DFT results

AgRaF₄ [I4/mcm, No. 140] by r2SCAN shifted to the HSE06 gap => refractive index at long wavelengths 1.60, electronic permittivity 2.55, refractive index at 589 nm 1.63, birefringence at long wavelengths 0.058, birefringence at 589 nm 0.075, Abbe number 21
Al₉Mn₂La [P6/mmm, No. 191] by r²SCAN => colour CIELAB (L*) 80, colour CIELAB (a*) 5, colour CIELAB (b*) 2, colour CIELAB (C*) 5
K2SnTe2S [C2/m] by r2SCAN+rVV10 => volume 37.5 Å³ per atom
C₁₂H₁₄MoO₃Si [P-1, No. 2] by r2SCAN+rVV10 => mean Bader charge (Mo) 1.31 e, mean Bader charge (H) 0.06 e, mean Bader charge (Si) 2.93 e, mean Bader charge (C) -0.11 e, mean Bader charge (O) -1.23 e
RuTiZr [Imma, No. 74] by r²SCAN => shear modulus 47.0 GPa, Young's modulus 129 GPa, Poisson ratio 0.37, density 7.62 g/cm³, hydrostatic bulk modulus 163 GPa, universal anisotropy index 1.1
ZnNi₄V [C2/m, No. 12] by r²SCAN => formation energy -0.14 eV per atom
SnMg₂₃Ce₆ [Fm-3m, No. 225] by r²SCAN => interband ε2 (0.5 eV) 100, interband ε2 (0.75 eV) 73, interband ε2 (1 eV) 43, interband ε2 (1.25 eV) 33, interband ε2 (1.5 eV) 23, interband ε2 (2 eV) 18
NaH₂F₃ [Pnma, No. 62] by r2SCAN shifted to the HSE06 gap => refractive index at long wavelengths 1.29, electronic permittivity 1.66, refractive index at 589 nm 1.29, birefringence at long wavelengths 0.049, birefringence at 589 nm 0.050, Abbe number 130
Cu3Fe4(PO4)6 [P-1] by r2SCAN+U => bulk modulus 119 GPa
AlTi [Pmma, No. 51] by r²SCAN => calculated band gap 0.00 eV; vs experiment: AlTi (P4/mmm): band gap = 0 eV (metallic, no gap)
Cd₂MgK₃Cl₉ [P-3m1, No. 164] by r2SCAN+rVV10 => nearest neighbours (Mg–Cl) 2.47 Å, nearest neighbours (Cd–Cl) 2.58 Å, nearest neighbours (K–Cl) 3.58 Å
ScCl₃ [R-3, No. 148] by r2SCAN+rVV10 => elastic constant (C11) 46.3 GPa, elastic constant (C12) 18.5 GPa, elastic constant (C13) 4.0 GPa, elastic constant (C33) 23.8 GPa, elastic constant (C44) 5.5 GPa, elastic constant (C14) 0.0 GPa
Hf₂MnRb₂Se₆ [C2/m, No. 12] by r2SCAN+rVV10 => mean Bader basin volume (Rb) 28.3 Å³, mean Bader basin volume (Mn) 12.6 Å³, mean Bader basin volume (Hf) 13.2 Å³, mean Bader basin volume (Se) 34.6 Å³
CuBiFr₂Br₆ [Fm-3m, No. 225] by HSE => calculated least direct gap 2.81 eV, calculated band gap with spin-orbit coupling 1.34 eV, calculated least direct gap with spin-orbit coupling 1.91 eV
CdPb₂Br₆ [P-3, No. 147] by r2SCAN+rVV10 => hole mass (in the ab plane) 2.0 m_e, hole mass (along c) 2.5 m_e
PdRhTa [I4mm, No. 107] by r²SCAN => interband ε2 (3 eV) 27, interband ε2 (5 eV) 12